Computed values

According to CHGNet 0.3.0 (machine-learned potential), Pt3V (Pm-3m, No. 221) has a V/N of 15.0 A^3/atom. Experimentally, it has a volume of 14.49 Å³/atom (diffraction).
At the MACE-MPA-0+D3(BJ) (machine-learned potential) level, C3H20Cl2N2O5Pt (P-1, No. 2) (pressurized to 1 GPa) shows a V/N of 8.9 A^3/atom. Measurements on C3H20Cl2N2O5Pt (P-1) at ambient pressure find a volume of 9.32 Å³/atom (150 K, diffraction).
At the PET-OMat-S (machine-learned potential) level, Pb4Sn5Si3 (P3m1, No. 156) (pressurized to 0.5 GPa) shows a V/N of 33.9 A^3/atom.
According to SevenNet-l3i5 (machine-learned potential), GaAlB4 (C2/m, No. 12) has a V/N of 9.0 A^3/atom.